{"formula": "tetragonal ordered MnAl0.5In0.25Ga0.25", "sg": "P4/mmm, tetragonal", "case": "1 + 1 superlattice", "xc": "GGA-PBEsol", "density [g/cm³]": 6.990, "mean distance to the nearest neighbour [Å]": 2.612, "lattice constant a [Å]": 3.889, "lattice constant c [Å]": 7.199, "mean distance from In to its 12 nearest neighbours [Å]": 2.735, "mean distance from Ga to its 12 nearest neighbours [Å]": 2.632}
{"formula": "tetragonal ordered Cr4In0.5Ga0.5", "sg": "P4/m, tetragonal", "case": "1 + 1 superlattice", "xc": "r²SCAN", "remark": "not the ground state; doubtful", "density [g/cm³]": 8.072, "mean distance to the nearest neighbour [Å]": 2.417, "lattice constant a [Å]": 6.514, "lattice constant c [Å]": 2.911, "mean distance from Ga to its 14 nearest neighbours [Å]": 2.667, "mean distance from In to its 14 nearest neighbours [Å]": 2.775}
{"formula": "Fe2CoGa4", "sg": "I4/mmm", "xc": "r²SCAN", "density [g/cm³]": 8.291, "mean distance to the nearest neighbour [Å]": 2.445, "lattice constant a [Å]": 5.631, "lattice constant c [Å]": 5.680, "mean distance from Ga to its 6 nearest neighbours [Å]": 2.445}
{"formula": "orthorhombic V4CrZrC2", "sg": "Amm2, orthorhombic", "case": "1 + 1 superlattice", "xc": "r²SCAN", "density [g/cm³]": 6.632, "mean distance to the nearest neighbour [Å]": 2.206, "lattice constant a [Å]": 6.801, "lattice constant b [Å]": 3.029, "lattice constant c [Å]": 9.018, "mean distance from Zr to its 15 nearest neighbours [Å]": 2.794}
{"formula": "B19 AuTi", "xc": "r²SCAN", "density [g/cm³]": 12.06, "mean distance to the nearest neighbour [Å]": 2.831, "lattice constant a [Å]": 4.607, "lattice constant b [Å]": 2.962, "lattice constant c [Å]": 4.941, "mean distance from Au to its 12 nearest neighbours [Å]": 2.878, "experiment": "a = 4.622, b = 2.914, c = 4.897 Å (orthorhombic Pmma, 5 K, neutron powder diffraction, on the paper's own axes)"}
{"formula": "orthorhombic Ru2Ge", "sg": "Pnma, orthorhombic", "xc": "r²SCAN", "density [g/cm³]": 11.06, "mean distance to the nearest neighbour [Å]": 2.498, "lattice constant a [Å]": 5.350, "lattice constant b [Å]": 4.101, "lattice constant c [Å]": 7.518, "mean distance from Ge to its 10 nearest neighbours [Å]": 2.632}
{"formula": "1T-VSeS", "case": "1 + 1 superlattice", "xc": "rev-vdW-DF2", "density [g/cm³]": 4.953, "mean distance to the nearest neighbour [Å]": 2.388, "lattice constant a [Å]": 3.247, "lattice constant c [Å]": 5.948, "mean distance from Se to its 3 nearest neighbours [Å]": 2.487, "mean distance from S to its 3 nearest neighbours [Å]": 2.339}
{"formula": "tetragonal Si", "sg": "P43212, tetragonal", "xc": "HSE", "density [g/cm³]": 2.590, "mean distance to the nearest neighbour [Å]": 2.359, "lattice constant a [Å]": 5.638, "lattice constant c [Å]": 6.797, "mean distance from Si to its 4 nearest neighbours [Å]": 2.367, "experiment": "Si (P43212): a = 5.69, c = 6.77 Å (nanostructure, selected-area electron diffraction); Si (cubic, Fd-3m): density = 2.33 g/cm³ (298 K)"}
{"formula": "tetragonal ordered Cd0.5Hg0.5Te", "sg": "P4/nmm, tetragonal", "case": "4 + 4 superlattice", "xc": "r²SCAN", "density [g/cm³]": 8.293, "mean distance to the nearest neighbour [Å]": 3.006, "lattice constant a [Å]": 4.278, "lattice constant c [Å]": 24.87, "mean distance from Cd to its 6 nearest neighbours [Å]": 3.028, "mean distance from Hg to its 6 nearest neighbours [Å]": 3.080}
{"formula": "wurtzite AlN", "sg": "P63mc, hexagonal", "xc": "HSE", "density [g/cm³]": 3.283, "mean distance to the nearest neighbour [Å]": 1.886, "lattice constant a [Å]": 3.104, "lattice constant c [Å]": 4.970, "mean distance from Al to its 4 nearest neighbours [Å]": 1.889, "experiment": "density = 3.26 g/cm³ (point group 6mm), a = 3.11, c = 4.979 Å (hexagonal)"}
{"formula": "orthorhombic Pb2AgCuNi4", "sg": "Pmm2, orthorhombic", "case": "1 + 1 superlattice", "xc": "r²SCAN", "density [g/cm³]": 11.73, "mean distance to the nearest neighbour [Å]": 2.605, "lattice constant a [Å]": 4.364, "lattice constant b [Å]": 6.023, "lattice constant c [Å]": 4.417, "mean distance from Cu to its 12 nearest neighbours [Å]": 2.738}
{"formula": "orthorhombic Cu5Ti", "sg": "Cmmm, orthorhombic", "xc": "r²SCAN", "density [g/cm³]": 8.194, "mean distance to the nearest neighbour [Å]": 2.538, "lattice constant a [Å]": 3.770, "lattice constant b [Å]": 10.85, "lattice constant c [Å]": 3.624, "mean distance from Cu to its 12 nearest neighbours [Å]": 2.593}
{"formula": "Ca2ZrSiO6", "sg": "P4/mmm", "case": "1 + 1 superlattice", "xc": "HSE", "density [g/cm³]": 4.211, "mean distance to the nearest neighbour [Å]": 1.998, "lattice constant a [Å]": 3.940, "lattice constant c [Å]": 7.504, "mean distance from Si to its 6 nearest neighbours [Å]": 1.867, "mean distance from Zr to its 6 nearest neighbours [Å]": 2.010}
{"formula": "rhombohedral Pt3Ni3Cu2Rh2Ta2", "sg": "R3m, rhombohedral", "case": "2 + 2 superlattice", "xc": "r²SCAN", "density [g/cm³]": 14.54, "mean distance to the nearest neighbour [Å]": 2.477, "lattice constant a [Å]": 5.032, "lattice constant c [Å]": 45.51, "mean distance from Ni to its 6 nearest neighbours [Å]": 2.446, "mean distance from Pt to its 6 nearest neighbours [Å]": 2.502}
{"formula": "rhombohedral ordered Ga0.5In0.5O", "sg": "R-3m, rhombohedral", "xc": "r²SCAN", "density [g/cm³]": 6.330, "mean distance to the nearest neighbour [Å]": 2.076, "lattice constant a [Å]": 3.220, "lattice constant c [Å]": 18.97, "mean distance from In to its 6 nearest neighbours [Å]": 2.169}
{"formula": "tetragonal CoFeRu4Sc6", "sg": "P4/mmm, tetragonal", "case": "2 + 2 superlattice", "xc": "GGA-PBEsol", "density [g/cm³]": 7.016, "mean distance to the nearest neighbour [Å]": 2.714, "lattice constant a [Å]": 3.147, "lattice constant c [Å]": 37.69, "mean distance from Co to its 8 nearest neighbours [Å]": 2.701, "mean distance from Fe to its 8 nearest neighbours [Å]": 2.723}